lautarite Ca(IO3)2 (P21/c): calculated and measured properties

### Density
| source | value | notes |
|---|---|---|
| r²SCAN | 4.56 g/cm³ | calculated |
| measured | 4.5 g/cm³ | lautarite, measured specific gravity |
| measured | 4.588 g/cm³ | lautarite, calculated from cell, X-ray cell |
| measured | 4.59 g/cm³ | lautarite, single crystal, natural crystal |

### Volume
| source | value | notes |
|---|---|---|
| r²SCAN | 15.78 Å³/atom | calculated |
| measured | 15.66 Å³/atom | diffraction |

### Formation energy
| source | value | notes |
|---|---|---|
| r²SCAN | -1.118 eV/atom | calculated |
| measured | -1002.5 kJ/mol, or -1.1545 eV/atom | formation enthalpy, single crystal, 298 K |
| measured | -1003 kJ/mol, or -1.155 eV/atom | formation enthalpy, lautarite, 298.15 K |
| measured | -1008 kJ/mol, or -1.161 eV/atom | formation enthalpy, monoclinic |
| measured | -239.6 kcal/mol, or -1.154 eV/atom | formation enthalpy, 298 K |